Simulation summary

CdSSeZn (P3m1) by PBEsol -> calculated band gap E_g 1.1 eV; vs measured: Cd0.5Zn0.5S0.5Se0.5 (wurtzite, P63mc): band gap = 2.45 eV (film, 300 K, optical transmission)
MgS6Si2Zn (P1), m/n superlattice, m = 2, n = 2 by HSE06@PBE -> calculated band gap E_g 3.6 eV
AlAs2Ga2InP2 (Pm), m/n superlattice, m = 2, n = 2 by PBEsol+D3(BJ) -> hole effective mass (harmonic mean over directions) 0.169 m_e
S3SnTeZr (P2_1), m/n superlattice, m = 4, n = 4 by PBEsol -> enthalpy of formation -0.6 eV per atom